Computed values

When CdInPS (R3m) is calculated with Boltzmann equation in r2SCAN+rVV10, the coherence fraction κC/(κP + κC) at 300 K from r2SCAN BTE calculations is 0.31 %, the max/min LTC anisotropy at 300 K (DFT-r2SCAN + BTE) is 1.10, the r2SCAN BTE phonon thermal conductivity κph in the direction of poorest heat conduction at 300 K is 16.51 W m⁻¹ K⁻¹, the average phonon linewidth-to-frequency ratio at 300 K from the Boltzmann transport equation with r2SCAN is 0.63 % and the direction-averaged lattice contribution to the thermal conductivity at 300 K from Boltzmann transport theory at the r2SCAN level is 17.61 W m⁻¹ K⁻¹.

When TlLaSe₂ (R-3m) is calculated with Boltzmann equation in r2SCAN+rVV10, the coherence fraction κC/(κP + κC) at 300 K from r2SCAN BTE calculations is 5.00 %, the max/min LTC anisotropy at 300 K (DFT-r2SCAN + BTE) is 1.46, the r2SCAN BTE phonon thermal conductivity κph in the direction of poorest heat conduction at 300 K is 1.03 W m⁻¹ K⁻¹, the average phonon linewidth-to-frequency ratio at 300 K from the Boltzmann transport equation with r2SCAN is 2.70 % and the direction-averaged lattice contribution to the thermal conductivity at 300 K from Boltzmann transport theory at the r2SCAN level is 1.35 W m⁻¹ K⁻¹.

When PtGeTe (P2₁3) is calculated with Boltzmann equation in r2SCAN+rVV10, the coherence fraction κC/(κP + κC) at 300 K from r2SCAN BTE calculations is 0.42 %, the max/min LTC anisotropy at 300 K (DFT-r2SCAN + BTE) is 1.00, the r2SCAN BTE phonon thermal conductivity κph in the direction of poorest heat conduction at 300 K is 16.50 W m⁻¹ K⁻¹, the average phonon linewidth-to-frequency ratio at 300 K from the Boltzmann transport equation with r2SCAN is 0.29 %, the direction-averaged lattice contribution to the thermal conductivity at 300 K from Boltzmann transport theory at the r2SCAN level is 16.50 W m⁻¹ K⁻¹ and the orientationally averaged lattice contribution to the thermal conductivity for a crystallite size of 20 nm at 300 K (vdW-corrected r2SCAN) is 3.268 W m⁻¹ K⁻¹.

In experiments on AlTaO4 (C2/m), the thermal conductivity is 3.9 W/(m K) (polycrystal, 94.5% dense, 298 K, laser flash with DSC heat capacity). When alumotantite (aluminum orthotantalate) is calculated with Boltzmann equation in r2SCAN, the coherence fraction κC/(κP + κC) at 300 K from r2SCAN BTE calculations is 5.53 %, the max/min LTC anisotropy at 300 K (DFT-r2SCAN + BTE) is 2.04, the r2SCAN BTE phonon thermal conductivity κph in the direction of poorest heat conduction at 300 K is 6.89 W m⁻¹ K⁻¹, the average frequency-normalised phonon broadening at 300 K at the r2SCAN level is 1.2 % and the direction-averaged lattice contribution to the thermal conductivity at 300 K from Boltzmann transport theory at the r2SCAN level is 11.20 W m⁻¹ K⁻¹.

We ran Boltzmann equation in r2SCAN on NdHfSbO₆ (P312) and found that its coherence fraction κC/(κP + κC) at 300 K from r2SCAN BTE calculations is 3.00 %, its max/min LTC anisotropy at 300 K (DFT-r2SCAN + BTE) is 1.39, its r2SCAN BTE phonon thermal conductivity κph in the direction of poorest heat conduction at 300 K is 5.50 W m⁻¹ K⁻¹, its average phonon linewidth-to-frequency ratio at 300 K from the Boltzmann transport equation with r2SCAN is 1.30 %, its direction-averaged lattice contribution to the thermal conductivity at 300 K from Boltzmann transport theory at the r2SCAN level is 6.93 W m⁻¹ K⁻¹ and its r²SCAN κl,avg at T = 300 K and grain size d = 20 nm is 2.8 W m⁻¹ K⁻¹.

We ran Boltzmann equation in r2SCAN on orthorhombic Y₂TiO₅ (Pnma) and found that its coherence fraction κC/(κP + κC) at 300 K from r2SCAN BTE calculations is 7.27 %, its max/min LTC anisotropy at 300 K (DFT-r2SCAN + BTE) is 1.69, its r2SCAN BTE phonon thermal conductivity κph in the direction of poorest heat conduction at 300 K is 6.30 W m⁻¹ K⁻¹, its average frequency-normalised phonon broadening at 300 K at the r2SCAN level is 2.0 % and its direction-averaged lattice contribution to the thermal conductivity at 300 K from Boltzmann transport theory at the r2SCAN level is 7.88 W m⁻¹ K⁻¹.

We ran Boltzmann equation in r2SCAN+rVV10 on Ba₄SbAsO (I4mm) and found that its coherence fraction κC/(κP + κC) at 300 K from r2SCAN BTE calculations is 16.21 %, its max/min LTC anisotropy at 300 K (DFT-r2SCAN + BTE) is 1.46, its r2SCAN BTE phonon thermal conductivity κph in the direction of poorest heat conduction at 300 K is 0.63 W m⁻¹ K⁻¹, its average phonon linewidth-to-frequency ratio at 300 K from the Boltzmann transport equation with r2SCAN is 6.09 % and its average κ_lat (r2SCAN+vdW, 300 K) is 0.825 W m⁻¹ K⁻¹.

We ran Boltzmann equation in r2SCAN+rVV10 on TlYSe₂ (R-3m) and found that its coherence fraction κC/(κP + κC) at 300 K from r2SCAN BTE calculations is 4.17 %, its max/min LTC anisotropy at 300 K (DFT-r2SCAN + BTE) is 1.42, its r2SCAN BTE phonon thermal conductivity κph in the direction of poorest heat conduction at 300 K is 1.40 W m⁻¹ K⁻¹, its average phonon linewidth-to-frequency ratio at 300 K from the Boltzmann transport equation with r2SCAN is 3.42 % and its average κ_lat (r2SCAN+vdW, 300 K) is 1.78 W m⁻¹ K⁻¹.

When Ca₂Ni₃O₈ (C2/m) is calculated with Boltzmann equation in r2SCAN, the coherence fraction κC/(κP + κC) at 300 K from r2SCAN BTE calculations is 1.24 %, the max/min LTC anisotropy at 300 K (DFT-r2SCAN + BTE) is 1.60, the r2SCAN phonon thermal conductivity κph in the direction of poorest heat conduction at 300 K is 14.5 W m⁻¹ K⁻¹, the average phonon linewidth-to-frequency ratio at 300 K from the Boltzmann transport equation with r2SCAN is 0.66 % and the direction-averaged lattice contribution to the thermal conductivity at 300 K from Boltzmann transport theory at the r2SCAN level is 19.42 W m⁻¹ K⁻¹.

We ran Boltzmann equation in r2SCAN+rVV10 on YSbSe3 (R3m) and found that its coherence fraction κC/(κP + κC) at 300 K from r2SCAN BTE calculations is 4.93 % and its average phonon linewidth-to-frequency ratio at 300 K from the Boltzmann transport equation with r2SCAN is 2.72 %.

When HfSnO3 (R-3) is calculated with Boltzmann equation in r2SCAN+rVV10, the coherence fraction κC/(κP + κC) at 300 K from r2SCAN BTE calculations is 1.39 %, the average phonon linewidth-to-frequency ratio at 300 K from the Boltzmann transport equation with r2SCAN is 1.80 % and the direction-averaged lattice contribution to the thermal conductivity at 300 K from Boltzmann transport theory at the r2SCAN level is 13.07 W m⁻¹ K⁻¹.

We ran Boltzmann equation in r2SCAN on ilmenite-type zinc metasilicate and found that its coherence fraction κC/(κP + κC) at 300 K from r2SCAN BTE calculations is 3.59 %, its max/min LTC anisotropy at 300 K (DFT-r2SCAN + BTE) is 1.72, its r2SCAN BTE phonon thermal conductivity κph in the direction of poorest heat conduction at 300 K is 8.47 W m⁻¹ K⁻¹, its average frequency-normalised phonon broadening at 300 K at the r2SCAN level is 1.4 % and its direction-averaged lattice contribution to the thermal conductivity at 300 K from Boltzmann transport theory at the r2SCAN level is 12.56 W m⁻¹ K⁻¹.

When Li₂MgGeO₄ (lithium magnesium germanate) (Pc) is calculated with Boltzmann equation in r2SCAN, the coherence fraction κC/(κP + κC) at 300 K from r2SCAN BTE calculations is 2.31 %, the max/min LTC anisotropy at 300 K (DFT-r2SCAN + BTE) is 1.26, the r2SCAN BTE phonon thermal conductivity κph in the direction of poorest heat conduction at 300 K is 13.69 W m⁻¹ K⁻¹, the average phonon linewidth-to-frequency ratio at 300 K from the Boltzmann transport equation with r2SCAN is 1.00 % and the direction-averaged lattice contribution to the thermal conductivity at 300 K from Boltzmann transport theory at the r2SCAN level is 15.08 W m⁻¹ K⁻¹.

When Te2O5 (P21) is calculated with Boltzmann equation in r2SCAN, the coherence fraction κC/(κP + κC) at 300 K from r2SCAN BTE calculations is 3.22 %, the κph anisotropy (most conductive over least conductive direction) at T = 300 K in r2SCAN is 3.08, the r2SCAN phonon thermal conductivity κph in the direction of poorest heat conduction at 300 K is 2.94 W m⁻¹ K⁻¹, the average frequency-normalised phonon broadening at 300 K at the r2SCAN level is 1.6 % and the direction-averaged lattice contribution to the thermal conductivity at 300 K from Boltzmann transport theory at the r2SCAN level is 6.33 W m⁻¹ K⁻¹.

We ran Boltzmann equation in r2SCAN on Al₂SiSe (I-42d) and found that its coherence fraction κC/(κP + κC) at 300 K from r2SCAN BTE calculations is 0.78 %, its max/min LTC anisotropy at 300 K (DFT-r2SCAN + BTE) is 1.06, its r2SCAN BTE phonon thermal conductivity κph in the direction of poorest heat conduction at 300 K is 17.45 W m⁻¹ K⁻¹, its average phonon linewidth-to-frequency ratio at 300 K from the Boltzmann transport equation with r2SCAN is 0.77 %, its direction-averaged lattice contribution to the thermal conductivity at 300 K from Boltzmann transport theory at the r2SCAN level is 18.15 W m⁻¹ K⁻¹ and its r²SCAN κl,avg at T = 300 K and grain size d = 20 nm is 4.14 W m⁻¹ K⁻¹.

We ran Boltzmann equation in r2SCAN on CuBe₂GaSe₄ (I-42m) and found that its coherence fraction κC/(κP + κC) at 300 K from r2SCAN BTE calculations is 0.67 %, its max/min LTC anisotropy at 300 K (DFT-r2SCAN + BTE) is 1.17, its r2SCAN BTE phonon thermal conductivity κph in the direction of poorest heat conduction at 300 K is 15.26 W m⁻¹ K⁻¹, its average phonon linewidth-to-frequency ratio at 300 K from the Boltzmann transport equation with r2SCAN is 0.87 % and its Tr(κL)/3 (r2SCAN, T = 300 K) is 16.9 W m⁻¹ K⁻¹.